AM05 gives hcp Fe (P63/mmc) (+3% uniaxial strain along [11-20]) (remark: doubtful) a calculated band gap of 0.00 eV. Experiment gives unstrained Fe (Im-3m) a band gap of 0 eV (a metal, no gap).
HSE06@PBE predicts that γ-N4Si3 has a calculated band gap of 4.67 eV. In experiments on it, the band gap is 5.05 eV (γ, spinel, direct).
PBE+D3(BJ) gives ordered AlSe0.5S0.5 (No. 187) a lowest zone-center optical phonon frequency (negative if imaginary) of 25.54 cm⁻¹.
rev-vdW-DF2 gives Ge4SSe3 (Pm) (-0.5% uniaxial strain along [010]) a longest S bond length in the first coordination shell of 2.501 Å and an average transverse strain of 0.224 %.
LDA predicts that Co (Fm-3m) has a density of states within about 0.2 eV of the Fermi energy of 1.235 states/eV per atom, an average vF of 3.512 10⁵ m/s, a spin polarization ratio near the Fermi energy of -72.03 % and a largest on-site spin moment of 1.612 Bohr magnetons. Experimentally, Co (cubic close-packed (fcc), nanocrystalline, Fm-3m) has an ordered moment of 1.8 μB (film, 21.6 nm, for Co, 300 K, SQUID magnetometry).
MACE-MPA-0 (machine-learned potential) predicts that HNa (No. 225) (remark: without LO-TO splitting) has a top zone-centre optical mode of 495 cm⁻¹. Experimentally, HNa (Fm-3m) has a highest zone-centre phonon of 500.3 cm⁻¹ (powder, zone-centre TO phonon).
PBE predicts that Ba3Te7Zr2 (No. 139) (remark: doubtful: it includes the strain energy of another functional's geometry) has a ΔEf of -1.21 eV/atom.
PBEsol predicts that AsLi2O6Sb (No. 146) has an atomic volume of 10.5 Å³ per atom.
PBEsol gives alpha′-CoFe (under an applied pressure of 15 GPa) an atomic volume of 10.5 Å³ per atom. In the lab, CoFe (Pm-3m) at ambient pressure shows a volume of 11.66 Å³/atom (diffraction).
PBE0@PBE gives Pb2AlTaO6 (P4/mmm) a calculated band gap of 3.53 eV.
HSE06@PBE gives As5B6N (No. 157) (in the B6P5N lattice) a calculated band gap of 1.32 eV.
PBEsol predicts that ordered In0.5Al1.5O3 (No. 146) (+1.5% (10-10) biaxial strain) has a c of 13.54 Å, a volumetric mass density of 4.982 g/cm^3, an average distance from each atom to its closest neighbor of 1.910 Å, a shortest In nearest-neighbour distance of 2.072 Å, a longest In bond length in the first coordination shell of 2.308 Å and a lattice strain Δd/d0 of the (10-10) planes of -0.995 %.
LDA gives GeHf3N8Sn4 (No. 6) (+1% (100) biaxial strain) a hole effective mass mh* harmonically averaged over directions of 0.638 m_0, a ΔE vs. the undeformed cell of 1.030 meV per atom and a mean in-plane stress σ∥ (positive = tensile) of 1.192 GPa.
WC gives HgMg2SeTe2 (No. 119) a ΔEf of -0.71 eV/atom.
PET-OMAD-S (machine-learned potential) gives CdHgSe2 (R3m) (-1% biaxial strain in the (0001) plane) a ΔE vs. the undeformed cell of 1.404 meV per atom and a mean in-plane stress σ∥ (positive = tensile) of -0.810 GPa.
AM05 gives S2W (No. 205) a calculated band gap of 0.00 eV. Measurements on S2W (P63/mmc) find a band gap of 1.49 eV (scanning tunnelling spectroscopy).
PBE predicts that O5SbTa (No. 107) has a ΔEf of -1.75 eV/atom.
EAM (force field) predicts that 4H hexagonal Ag (+0.75% uniaxial strain parallel to [1-100]) (remark: without LO-TO splitting) has a top zone-centre optical mode of 166 cm⁻¹.
r2SCAN predicts that ordered PbSe0.5S0.5 (No. 115) has a conduction-band effective mass of 0.44 m_0.
LDA predicts that Y2CoIn8 (P4/mmm) (remark: doubtful: it includes the strain energy of another functional's geometry) has a ΔEf of -0.38 eV/atom.
PBE predicts that Ba2NiO6V (No. 123) has an atomic volume of 12.8 Å³ per atom.
PBEsol predicts that Mo6Ti (No. 69) (-1.6% (010) biaxial strain) has a lattice parameter a of 3.076 Å, a lattice parameter b of 4.528 Å, a c of 30.34 Å, a volumetric mass density of 9.803 g/cm^3, an average distance from each atom to its closest neighbor of 2.652 Å and a shortest Mo nearest-neighbour distance of 2.644 Å.
PBE gives CoNbPb (No. 216) (+3% (110) biaxial strain) a lowest zone-center optical phonon frequency (negative if imaginary) of 148.7 cm⁻¹.
PBEsol predicts that TiNb3CN3 (P4/mmm) (-1% biaxial strain in the (001) plane) has an atomic volume of 10.2 Å³ per atom.